Cu2ZnSnS4 (I-42m) by r²SCAN+rVV10 -> E_f -0.58 eV atom⁻¹; vs experiment: Cu2ZnSnS4 (I-4): formation enthalpy = -468 kJ/mol (at 298 K, by reaction calorimetry from simple sulphides)
Ca2Pd2Si (No. 43) by DFT-LDA -> E_f -0.85 eV atom⁻¹
Lu7Nb8CrC16 (No. 2) by DFT (PBEsol) -> E_f -0.52 eV atom⁻¹
Y3MnAu5 (No. 148) by r²SCAN+rVV10 -> E_f -0.81 eV atom⁻¹
LaPdSb (No. 194) by DFT (r2SCAN) -> E_f -1.27 eV atom⁻¹
A15 Mo3Pt by r²SCAN+rVV10 -> E_f -0.10 eV atom⁻¹
Th2PdSi3 (No. 69) by r²SCAN+rVV10 -> E_f -0.93 eV atom⁻¹
ScTa3O9 (C2/c) by DFT (r2SCAN) -> E_f -3.06 eV atom⁻¹
Zr3Co2Ge3 (No. 63) by DFT (r2SCAN) -> E_f -0.70 eV atom⁻¹
ZrTa3N6 (No. 11) by DFT (PBEsol) -> E_f -1.31 eV atom⁻¹
Ta5VC6 (No. 12) by DFT (r2SCAN) -> E_f -0.66 eV atom⁻¹
Sr16Al24O48Se3Br (No. 216) by DFT (r2SCAN) -> E_f -3.23 eV atom⁻¹